First-principles data

compound	space group	system	method	remark	result	experiment
ordered YHf₀.₇₅Zr₀.₂₅As	#12	-	DFT (r2SCAN)	-	wavenumber of the lowest-lying optical phonon at the Brillouin zone centre (negative if imaginary) 13.26 cm-1	-
Y2ZnGa3	P3m1	-	DFT (PBEsol)	-	K_0 81 GPa	-
CdHg2ZnTe4	P3m1	-	GW (G₀W₀@HSE06)	-	computed min. direct gap 0.762 eV	-
Sc₃FeO	#221	-0.5% biaxial strain in the (111) plane	DFT (r2SCAN)	-	density of electronic states g(E) within roughly 0.2 eV on either side of the Fermi level 0.936 states/eV per atom; spin polarization P close to the Fermi level 40.65 %; maximum spin magnetic moment on a single atom 2.865 μ_B; strain energy 0.524 meV atom⁻¹; average of the two in-plane principal stresses (tension taken as positive) -1.096 GPa	-
Nb₅Pt	#65	-	PET-OMat-S (machine-learned potential)	-	K_0 188 GPa	-
ordered Sn₀.₅Si₀.₅HfO₄	#65	on the lattice of SnGe2SiO8	r2SCAN0	-	computed VBM–CBM gap 5.36 eV	-
SrCa₂Cd₃Se₆	#5	-	PET-OMat-S+D3(BJ) (machine-learned potential)	-	θ_D from the mean sound velocity 254.6 K	-
TaVSn	#74	on the lattice of TaVAl	WC	-	density of electronic states g(E) within roughly 0.2 eV on either side of the Fermi level 0.751 states/eV per atom	-
CsScS₂	#166	-	DFT (PBEsol)	-	elastic tensor component C13 28.59 GPa; elastic tensor component C33 112.0 GPa; elastic tensor component C44 31.44 GPa; Poisson's ratio (Hill) 0.245; v_L (polycrystal) 4.804 km/s; aggregate shear-wave velocity V_S 2.792 km/s	-
ScZrRuFe	#216	-	AM05	-	formation enthalpy -0.37 eV per atom	-
Hg₂Zn₄S₃Se₃	#156	-1% uniaxial strain along [0001]	vdW-DF3-opt2	-	cell volume per atom 23.2 Å³ per atom	-
SrCuFeB₂	#119	-	DFT (PBEsol)	-	cell volume per atom 13.7 Å³ per atom	-
NaHSe	Cc	-	DFT (r2SCAN)	-	lattice parameter along the a axis 6.169 Å; lattice constant b 6.458 Å; c-axis lattice parameter 7.544 Å; density 2.279 g/cm3; mean nearest-neighbour distance 1.953 Å; avg. distance from Na to its 12 NNs 3.364 Å	-
HgTiO₃	#148	-	vdW-DF3-opt2	-	cell volume per atom 12.5 Å³ per atom	-
ZrTi₂N₃	#187	-	r2SCAN+SOC	-	density of electronic states g(E) within roughly 0.4 eV on either side of the Fermi level 0.339 states/eV per atom	-
MgBe2ZnS4	P-42m	-1% biaxial strain in the (001) plane	SOGGA	-	wavenumber of the lowest-lying optical phonon at the Brillouin zone centre (negative if imaginary) 106.4 cm-1	-
InGaY2N4	R3m	+3.6% uniaxial strain along [11-20]	DFT (r2SCAN)	without LO-TO splitting	highest-frequency Γ mode without LO–TO splitting 657 cm-1	-
MgRhPtAl	#216	-	OFR2	-	cell volume per atom 14.0 Å³ per atom	-
FeRuRhGe	#216	-	HSE12	without LO-TO splitting	highest-frequency Γ mode without LO–TO splitting 245 cm-1	-
BaPt₃Ga₄	#123	-	N12	-	formation enthalpy -0.66 eV per atom	-
anticotunnite Li₂O	-	+1% uniaxial strain along [010]	r2SCAN+D4	-	cell volume per atom 7.6 Å³ per atom	unstrained Li2O (Fm-3m): volume = 8.22 Å³/atom (diffraction)
ordered PtSSe₀.₅Te₀.₅	#6	+2.25% shear strain between [010] and [100]	r2SCAN+D3(BJ)	-	computed VBM–CBM gap 0.00 eV	-
rock-salt AgCl	Fm-3m	+1.6% uniaxial strain along [111]	DFT (PBEsol)	-	cell volume per atom 20.2 Å³ per atom	unstrained AgCl (Fm-3m): volume = 21.33 Å³/atom (diffraction)
Ni₂AuGa	#123	+2.4% biaxial strain in the (001) plane, other dimensions held	HSE12s	-	density of electronic states g(E) within roughly 0.2 eV on either side of the Fermi level 0.189 states/eV per atom; average electron speed at the Fermi level 4.922 10⁵ m/s; strain energy 15.94 meV atom⁻¹; average of the two in-plane principal stresses (tension taken as positive) 7.765 GPa	-